potassium strontium iridium hydride KSrIrH₆ in F-43m, cubic / SevenNet-l3i5 (machine-learned potential) / polycrystalline longitudinal sound velocity: 3.611 km/s / polycrystalline transverse sound velocity: 1.692 km/s / elastic-constant Debye temperature TD: 241.2 K
Li₁₀N₃Br in P-6m2, hexagonal, +2% biaxial strain in the (0001) plane / r2SCAN / E_strain: 3.153 meV atom⁻¹ / mean in-plane stress (negative in compression): 2.394 GPa
titanium aluminum antimonide TiAlSb in P4/nmm, tetragonal / LDA / volume: 18.6 Å3/atom
Cu₂Al₂Te₃S in C2, monoclinic / PET-OMat-S (machine-learned potential) (remark: without LO-TO splitting) / top zone-centre optical mode: 367 1/cm
GaMoO₄F in P4/nmm, tetragonal / G0W0+BSE / binding energy of the first direct exciton: 1.639 eV / E_opt (first bright exciton): 4.891 eV / n_BSE(589 nm): 1.836
ScYTl₂Te₃S in Pm, monoclinic / r2SCAN (remark: doubtful) / me*: 0.97 m₀
indium gallium aluminum arsenide In₂GaAlAs₄ in P-4m2, tetragonal / LDA / calculated electronic band gap: 0.28 eV
wurtzite ZnTe in P63mc, at 2 GPa / Stillinger-Weber (force field) / volume: 27.4 Å3/atom [observed: ZnTe (P63mc) at ambient pressure: volume 27.59 Å³/atom (diffraction)]
barium lanthanum tin oxide BaLaSn₂O₆ in Fm-3m, cubic / r2SCAN (remark: doubtful: the average over energy may be far from the value at the Fermi level itself, and can even change the other way) / average DOS within approximately ±0.2 eV of the Fermi level: 1.824 states/eV per atom
In₅N₃Sb₂ in R-3m, rhombohedral / PET-OMat-S (machine-learned potential) (remark: without LO-TO splitting) / top zone-centre optical mode: 455 1/cm
BeZnSeTe in Pmm2, orthorhombic, +1.5% uniaxial strain along [001], other dimensions held / DD-r2SCANH / calculated direct band gap: 2.600 eV
barium lutetium oxide Ba₃Lu₄O₉ in R3, rhombohedral, +2.4% biaxial strain in the (10-10) plane / MACE-MPA-0 (machine-learned potential) / E_strain: 12.11 meV atom⁻¹ / mean in-plane stress (negative in compression): 4.825 GPa
Ca4La4IrRu in I4/mmm, -1% biaxial strain in the (001) plane / r2SCAN+SOC / calculated electronic band gap: 0.00 eV
LaScSe₂O₂ in Aea2, orthorhombic / r2SCAN / me*: 0.45 m₀
strontium bismuth oxide SrBi₂O₄ in C2/m, monoclinic / r2SCAN+D3(BJ) / volume: 17.9 Å3/atom
potassium sodium oxide KNaO in P4/nmm, tetragonal / G0W0+BSE / n_BSE(589 nm): 1.802